First-principles data

PBEsol run on Rh₅Pt (space group P6̄2m), neutral Rh vacancy (next to 2 Pt and 10 Rh), cell size N_atoms = 36 finished: mean density of states in a window of roughly ±0.4 eV centred on EF = 1.685 states/eV per atom
HSE06 run on ordered InP₀.₇₅As₀.₂₅ (112̄0) surface (space group P3m1), 8.4 Å thick layer finished: electron affinity (EA) = 3.67 eV
PBEsol run on InB₂P₂As (112̄0) surface (space group P3m1), 5.2 Å thick layer finished: mean density of states in a window of roughly ±0.2 eV centred on EF = 0.207 states/eV per atom
r2SCAN+SOC run on Pd₁₂AgSn₃ (space group P4/mmm), Sb incorporated on the Sn sublattice (site 1 of 2), sublattice concentration 1/6 finished: mean density of states in a window of roughly ±0.4 eV centred on EF = 0.625 states/eV per atom
HISS run on MnGa2SbO8 (space group Cmmm) finished: maximum local spin moment = 2.726 μB
HSE06 run on BaPt₄Pd₈ (space group C2/m), neutral Pd vacancy (10-fold site), cell size N_atoms = 26 finished: mean density of states in a window of roughly ±0.4 eV centred on EF = 0.782 states/eV per atom
MACE-MPA-0 (machine-learned potential) run on Ca2B2SiO7 (space group P-421m), (100) surface, 10.6 Å film finished: E_surf = 0.92 J/m²
PBEsol run on Ta5NbW6 (space group Immm) finished: mean density of states in a window of roughly ±0.4 eV centred on EF = 0.743 states/eV per atom
PET-OMat-S (machine-learned potential) run on HfSb2 (space group I4/mcm), (101) surface, 11.3 Å film finished: E_surf = 0.88 J/m²
MACE-MPA-0 (machine-learned potential) run on CaAl2B2O7 (space group R32), In substituting for Al, 1 in 8 finished: substitution energy = 4.58 eV
rVV10 run on tin(IV) selenide (space group R3̄m), 2D sheet, 5 monolayers (remark: doubtful) finished: workfunction = 5.99 eV [observed: SnSe2 (layered, van der Waals, P-3m1): work function = 4.9 eV (few layers, doped, (001) face, Kelvin probe force microscopy)]
LDA run on ordered Zr₀.₅Ti₁.₅N (010) surface (space group Amm2), 6.9 Å thick layer finished: workfunction = 3.63 eV
PBEsol run on HfRuRhIn (space group F4̄3m), neutral Hf vacancy, 32-atom supercell, referenced to the pure elements finished: E_f = 4.99 eV
r²SCAN run on Pt₂CuIn (space group I4/mmm), neutral Cu-on-Pt antisite, cell size N_atoms = 32 finished: mean density of states in a window of roughly ±0.4 eV centred on EF = 0.268 states/eV per atom
MACE-MPA-0+D3(BJ) (machine-learned potential) run on diphosphorus trisulfide (space group Pmn2₁), 2D sheet, 3 monolayers finished: cleaving energy = 0.17 J/m²
MACE-MPA-0 (machine-learned potential) run on Zr₄FeRu₃Co₁₆ (space group P4̄3m) finished: enthalpy of formation = -0.15 eV/atom
r²SCAN run on IrTe₅ (010) surface (space group C2/m), 10.2 Å thick layer finished: workfunction = 4.85 eV
PET-OMAD-S (machine-learned potential) run on Ga₄Al₄N₅As₃ (space group Cm), neutral Al vacancy (next to 2 N), 32-atom supercell, referenced to the pure elements finished: E_f = 2.34 eV
HSE06 run on NiC2O4 (space group P21/c) (remark: not the ground state) finished: calculated largest eigenvalue gap in the neighborhood of the Fermi level = 4.497 eV, calculated energy of the lowest unoccupied state relative to the highest occupied state = 4.497 eV, maximum local spin moment = 1.763 μB
HISS run on AgIn₄AlSe₈ (space group P4̄2m), neutral Se vacancy (next to 1 Al and 2 In), cell size N_atoms = 28 finished: calculated largest eigenvalue gap in the neighborhood of the Fermi level = 1.595 eV, calculated energy of the lowest unoccupied state relative to the highest occupied state = 1.595 eV
r²SCAN run on CaSc₄Ni₅ (110) surface (space group P4/mmm), 6.7 Å thick layer finished: mean density of states in a window of roughly ±0.2 eV centred on EF = 0.654 states/eV per atom
r²SCAN run on Na₃LiBe₄Sb₄ (space group I4mm) finished: cell volume per atom = 20.9 Å³/atom
PBEsol run on Ba₅Co₅O₁₄ (space group P3̄m1), S incorporated on the O sublattice (site 1 of 3), sublattice concentration 1/14 finished: net spin magnetization integrated over the cell = 11 μB, maximum local spin moment = 2.587 μB
PBEsol run on KAcCl4 (space group P4/mmm) finished: static εr = 7.7
LDA run on Cu₂CdSiS₃Se (010) surface (space group Cm), 3.9 Å thick layer finished: calculated E_gap = 1.67 eV
r2SCAN+rVV10 run on MgSc₂Fe (110) surface (space group P4/mmm), 6.6 Å thick layer finished: workfunction = 3.75 eV
HSE06 run on Cd₆HgSe₇ (space group R3m), neutral Hg-on-Cd antisite (site 3 of 6), 42-atom supercell, referenced to the pure elements (remark: doubtful: it includes the strain energy of another functional's geometry) finished: E_f = 0.91 eV
MACE-MPA-0 (machine-learned potential) run on Pt₅Cu (space group P4/mmm), neutral interstitial C atom, supercell of 24 atoms, under platinum-rich conditions finished: E_f = 1.83 eV
HSE06 run on Ir2NiO6 (space group P42/mnm) finished: calculated E_gap = 0.00 eV
PBEsol run on SrSnS₂ (010) surface (space group P2₁/m), 10.4 Å thick layer finished: calculated minimum vertical band gap = 0.784 eV
HSE06 run on thortveitite-type Sc2Ge2O7 (space group C2/m) finished: calculated minimum vertical band gap = 6.402 eV
PBEsol run on Co₂Pd₂Ni (110) surface (space group I4mm), 5.5 Å thick layer finished: E_surf = 2.23 J/m²